## Sc3InN4 [P4/mmm]
HSEsol results
calculated Eg^dir: 1.326 eV

## Mg3SeTe2 [I-4m2]
LDA results
lowest zone-center optical phonon frequency (negative if imaginary): 45.85 cm-1

## Zr3VO8 [Pm-3m], at a pressure of 8 GPa
LDA results
magnetization M: 0.08 Bohr magnetons per atom

## TiMoN2 [P-3m1], at a pressure of 15 GPa
PBE results
remark: without LO-TO splitting
highest-frequency Γ mode without LO–TO splitting: 648 cm-1

## Ge2STe [Cm], -3% (100) biaxial strain, out-of-plane dimension fixed
GW (G0W0 from PBE) results
remark: doubtful: the gap is so narrow that the bands may be crossed or inverted
calculated energy gap: 0.14 eV

## KTlBr2 [P-3m1]
LDA results
elastic stiffness constant C13: 19.65 GPa
elastic stiffness constant C33: 36.76 GPa
elastic stiffness constant C44: 16.18 GPa

## W3GeSi5 [Fmm2], (001) biaxial strain, ε = +4.5%
PW91 results
remark: doubtful: the average over energy may be far from the value at the Fermi level itself, and can even change the other way
DOS within ~0.2 eV of EF: 0.104 states/eV per atom

## Mo4SSe7 [P3m1], (0001) biaxial strain, ε = +1%
HSE06@PBE results
calculated Eg^dir: 1.231 eV

## K2TaNbO6 [Fm-3m]
PBE results
Poisson's ratio (Hill): 0.229
vL (polycrystal): 7.720 km s⁻¹
transverse wave speed cT in a polycrystalline solid: 4.575 km s⁻¹
θD from elastic constants: 641.2 K

## NiSi2 [Fm-3m]
revPBE results
remark: without LO-TO splitting
highest-frequency Γ mode without LO–TO splitting: 313 cm-1

## ideal β-cristobalite GeO2
PBEsol results
effective mass of electrons: 0.30 m₀

## ZrTiCu2 [P4mm]
EAM (force field) results
elastic stiffness constant C44: 75.58 GPa

## BaPbFe4O8 [Imm2]
PBE+U results
maximum spin magnetic moment on a single atom: 4.120 μB

## TiTa7 [P2/m]
PBE results
atomic volume: 18.2 Å^3/atom

## GeWO5 [I4mm]
PET-MAD-S 1.6 (machine-learned potential) results
atomic volume: 16.0 Å^3/atom

## KMgAs [P4/nmm]
LAK results
calculated energy gap: 2.02 eV

## Ba3ZrTi2O9 [Amm2], uniaxial [100] strain of -3%
PBEsol results
calculated energy gap: 2.52 eV

## LaYGa2O6 [P4/mmm]
PBE results
lattice parameter a: 5.486 angstrom
cell length c: 3.871 angstrom
mass per unit volume: 6.603 g cm⁻³
mean nearest-neighbor separation: 2.096 angstrom
shortest Ga nearest-neighbour distance: 1.935 angstrom
maximum first-shell bond length around gallium: 1.940 angstrom

## InGaS3 [C2/m], (100) biaxial strain, ε = -1%
PBE results
lattice parameter a: 17.17 angstrom
unit-cell parameter b: 3.760 angstrom
cell length c: 7.149 angstrom
mass per unit volume: 4.122 g cm⁻³
mean nearest-neighbor separation: 2.358 angstrom
shortest Ga nearest-neighbour distance: 2.293 angstrom

## K4AsF [R-3m]
PBE+D3(BJ) results
effective mass of electrons: 0.18 m₀

## TiNbC2 [P4/mmm]
PBE results
DOS within ~0.2 eV of EF: 0.326 states/eV per atom
mean Fermi velocity ⟨vF⟩: 6.173 10⁵ m/s
Drude plasma energy ħω_p averaged over directions: 5.862 eV
bare in-plane plasma frequency ωp,ab: 5.793 eV
c-axis Drude plasma frequency: 5.996 eV
directionally averaged resistivity–mean free path product: 9.633 10⁻¹⁶ Ω m²

## SnSi3 [P-4m2]
r2SCAN results
Hill shear modulus: 52.53 GPa
Young's modulus (Voigt–Reuss–Hill average): 128.7 GPa
elastic stiffness constant C11: 155.7 GPa
elastic stiffness constant C12: 26.69 GPa
elastic stiffness constant C13: 51.42 GPa

## cubic AlP
TPSS results
calculated Eg^dir: 3.494 eV
experiment: smallest direct gap 3.62 eV (experimental value from Madelung's handbook)

## CsSb2Se4 [P-1], (001) biaxial strain, ε = +1%
HSEsol results
remark: doubtful: the step to a band edge, which was taken from another method's bands, may not hold here
calculated energy gap: 1.39 eV